Computed values

| Crystal | Space group | experimental value | Method | Volume [Å³/atom] |
|---|---|---|---|---|
| ordered ZnSe0.25S0.5Te0.25 | Cm, no. 8 | - | Stillinger-Weber (force field) | 22.9 |
| Nb4TaW | Cmmm, no. 65 | - | DFT (PBEsol) | 17.2 |
| AgCdCsTe2 | I-4m2, no. 119 | - | DFT (PBEsol) | 32.3 |
| Ge3S3Se2Te | P3m1 | - | vdW-DF3-opt2 | 21.8 |
| Mg4Sc4ZnNi | Cmmm | - | BEEF-vdW | 20.9 |
| AsNiZn | F-43m, no. 216 | - | HSEsol | 14.3 |
| TiNiGe | Pnma | - | DFT (PBEsol) | 13.5 |
| AuFrS | Cmcm, no. 63 | - | MS1 | 40.0 |
| AlCu2Sr | C2/m, no. 12 | - | DFT (r2SCAN) | 21.1 |
| C16 Al2Cu | - | volume = 14.96 Å³/atom (diffraction) | EAM (force field) | 15.8 |
| BaZn2PtAu | I4mm | - | DFT (r2SCAN) | 21.9 |
| BiMoN3 | Pmc21, no. 26 | - | PET-OMat-S+D3(BJ) (machine-learned potential) | 13.9 |
| CdClIO2PbSr | Cm, no. 8 | - | MACE-MPA-0 (machine-learned potential) | 25.6 |
| Ca2GaIrN | P4/mmm, no. 123 | - | DFT (PBEsol) | 18.5 |
| MoCo4Rh2Ga | P4/mmm | - | DFT (PBEsol) | 11.9 |
| AgCdCuSSnTe3 | P1, no. 1 | - | HSE12s | 29.7 |